crystal & space group & system & theory & remark & volume [Å³ per atom] & lab value \\
\hline
YSnSbS₄ & No. 119 & - & PBEsol & - & 24.3 & - \\
Al₈Te₄Se₃S & No. 156 & (0001)-plane biaxial strain: -3.6% & r²SCAN+D3(BJ) & - & 26.1 & - \\
sodium manganese oxide (NaMnO₂) & No. 2 & (001)-plane biaxial strain: -1% & PBEsol & - & 10.5 & unstrained NaMnO2 (C2/m): volume 10.70 Å³/atom (diffraction) \\
iron oxide (Fe₃O₄) & No. 227 & (110)-plane biaxial strain: -1.6% & PET-OMat-S (machine-learned potential) & not the ground state & 11.2 & unstrained Fe3O4 (Fd-3m): volume 10.53 Å³/atom (8 K, diffraction) \\
LuGa2AlO6 & R3 & - & r2SCAN & - & 10.3 & - \\
SnGeSb₄Te₈ & No. 8 & - & PBEsol & - & 32.1 & - \\
vanadium tungsten oxide (VWO₅) & No. 107 & at a pressure of 6 GPa & PET-OMAD-S (machine-learned potential) & - & 15.7 & - \\
rhenium molybdenum telluride (ReMoTe₄) & No. 6 & - & rVV10 & - & 26.9 & - \\
Sr₃SiSe & No. 156 & at a pressure of 4 GPa & PET-OMat-S (machine-learned potential) & - & 30.7 & - \\
gold oxide (AuO₂) & No. 69 & (001)-plane biaxial strain: +1.5% & rev-vdW-DF2 & - & 16.8 & - \\
barium titanium niobium oxide (Ba₂TiNbO₆) & No. 123 & (001)-plane biaxial strain: +1% & optB88-vdW & - & 13.7 & - \\
1T-NbSe₂ & No. 164 & (0001)-plane biaxial strain: -1% & r²SCAN+rVV10 & - & 21.8 & unstrained NbSe2 (P-6m2): volume 21.56 Å³/atom (diffraction) \\
Ca₃Ce₃Sn₂ intermetallic & No. 47 & - & PBEsol & - & 27.9 & - \\
lonsdaleite (C) & No. 194 & at a pressure of 6 GPa & LCBOP (force field) & - & 5.6 & C (P63/mmc) at ambient pressure: volume 5.66 Å³/atom (diffraction) \\
Eu₃Fe₂Sn₃ intermetallic & No. 63 & - & PBE+U & - & 26.8 & - \\
SnGeN₂ & No. 160 & - & PET-OMat-S (machine-learned potential) & - & 18.0 & - \\
MnSn₂ intermetallic & No. 140 & +1% [100] uniaxial strain & PET-OMat-S (machine-learned potential) & - & 19.5 & unstrained MnSn2 (I4/mcm): volume 20.13 Å³/atom (diffraction) \\
Sn₃N₂P₂ & No. 6 & - & MACE-MPA-0 (machine-learned potential) & - & 20.6 & - \\
tungsten molybdenum nitride (WMoN₂) & No. 25 & - & MACE-MPA-0 (machine-learned potential) & - & 9.9 & - \\
4H-ZnS & - & (0001)-plane biaxial strain: +1.6% & MACE-MPA-0+D3(BJ) (machine-learned potential) & - & 19.9 & unstrained ZnS (4-layer polytype, P63mc): volume 19.81 Å³/atom (diffraction) \\
AlAgB₄C₄ & No. 10 & -0.5% [001] uniaxial strain & PET-OMAD-S (machine-learned potential) & - & 9.4 & - \\
Ni6BSi2 & P-62m & +1.6% biaxial strain in the (10-10) plane & PET-OMAD-S (machine-learned potential) & - & 10.1 & unstrained Ni6BSi2 (P-62m): volume 10.38 Å³/atom (diffraction) \\
Si₂SSe₃ & No. 5 & - & PBE & - & 26.3 & - \\
rock-salt ScN & No. 225 & -1.6% [110] uniaxial strain & PBE & - & 11.4 & unstrained ScN (Fm-3m): volume 10.94 Å³/atom (diffraction) \\